First-principles data

cubic NbBaO$_{3}$, +0.5% biaxial strain in the (111) plane | DFT-HSE06 | computed E$_{gap}$: 0.0 eV
Mo$_{8}$Hf in I4/mmm, tetragonal | DFT-HSE06 | computed E$_{gap}$: 0.0 eV
Zn$_{5}$MgS$_{6}$ in C222, orthorhombic | mTASK | onset energy of strong light absorption (abs. coeff. 10/μm): 5.475 eV | spectral reflectance at 589 nm: 12.74 % | n at 589 nm: 2.110 | k at 589 nm: 0.000 | n at 193 nm: 2.750 | k at 193 nm: 0.760
ordered Mg$_{0.5}$Zn$_{0.5}$LaIn in Immm, orthorhombic | DFT-r2SCAN | ΔH$_{f}$: -0.4 eV per atom
SnCdSeTe, freestanding sheet, -1% biaxial strain in its plane | DFT-r2SCAN (remark: doubtful) | ionization energy: 4.7 eV
monoclinic AgO | DFT-PBEsol | volume per atom: 13 A^3/atom; vs expt.: volume 13.25 Å³/atom (diffraction)
VNbAl$_{2}$O$_{8}$ in Pmma, orthorhombic, +1.2% biaxial strain in the (001) plane | DFT-HSE06 | volume per atom: 12 A^3/atom
ZnNaSb in P4/nmm, tetragonal, -1.5% biaxial strain in the (001) plane | MACE-MPA-0 (machine-learned potential) | strain energy E$_{s}$: 1.984 meV per atom | average in-plane stress (tensile positive): -0.844 GPa
RuPt2NiAl4 in Cmmm | PET-OMat-S (machine-learned potential) | bulk modulus: 182 GPa
Cr$_{2}$N in P4$_{2}$/mnm, tetragonal | r2SCAN+rVV10 | computed E$_{gap}$: 0.0 eV; vs expt.: Cr2N (P-31m): band gap 0 eV (metallic, no gap)
Nb4Mo2Si3Ge in Cm | DFT-r2SCAN | volume per atom: 16 A^3/atom
Rh6FeIr in P-3m1 | DFT-r2SCAN | near-Fermi-level density of states (DOS, window half-width ≈ 0.4 eV): 1.114 states/eV per atom | spin polarisation of the electronic states near the Fermi level: 12.84 % | max. atomic spin moment m$_{s}$: 3.440 μB
Pb5Te2I6 in C2/m | r2SCAN+rVV10 | volume per atom: 39 A^3/atom
Co7Sn in Fm-3m, +2.4% uniaxial strain along [110] | MACE-MPA-0 (machine-learned potential) | strain energy E$_{s}$: 4.088 meV per atom | uniaxial stress (tension positive): 4.261 GPa
Ge$_{2}$SnSSe$_{2}$ in C2, monoclinic, C2 order with 56% unlike pairs | DFT (LDA) | volume per atom: 22 A^3/atom
PdPt$_{2}$Ta in Pmmn, orthorhombic, +1.6% biaxial strain in the (001) plane | DFT-r2SCAN | lattice parameter a: 4.650 Å | lattice parameter b: 5.649 Å | length of lattice vector c: 4.804 Å | density: 17.83 g/cm³ | average nearest-neighbor distance ⟨d$_{NN}$⟩: 2.751 Å | shortest Ta nearest-neighbour distance: 2.747 Å
In$_{2}$Au$_{3}$PdCa$_{2}$ in P3m1, trigonal, -1% biaxial strain in the (0001) plane | DFT-PBEsol | volume per atom: 21 A^3/atom
In$_{4}$N$_{3}$P in Cm, monoclinic, +1.6% biaxial strain in the (001) plane | N12 | strain energy E$_{s}$: 4.634 meV per atom | average in-plane stress (tensile positive): 2.773 GPa
Ge$_{2}$H$_{6}$O$_{2}$S in Cmcm, orthorhombic, -0.75% uniaxial strain along [010] | rVV10 | effective mass of electrons: 0.77 m_e
In$_{2}$MgSe$_{4}$ in I$\bar{4}$, tetragonal | HSE03 | computed E$_{gap}$: 2.2 eV
AgAuBr$_{5}$ in C2/m, monoclinic, +1.6% biaxial strain in the (100) plane | r2SCAN+D3(BJ) | lattice parameter a: 11.85 Å | lattice parameter b: 5.228 Å | length of lattice vector c: 7.905 Å | density: 5.151 g/cm³ | average nearest-neighbor distance ⟨d$_{NN}$⟩: 2.494 Å | shortest Au nearest-neighbour distance: 2.444 Å
RhIrMn$_{3}$Se$_{8}$ in Cm, monoclinic | DFT (LDA) (remark: not the ground state) | magnetic moment per atom: 0.8 μ_B/atom
Ti7Mo6 in R-3m, +1.5% biaxial strain in the (0001) plane | OFR2 | computed E$_{gap}$: 0.0 eV
Sr3N2 in C2/m, +1.5% uniaxial strain along [100] | DFT-r2SCAN | computed E$_{gap}$: 1.1 eV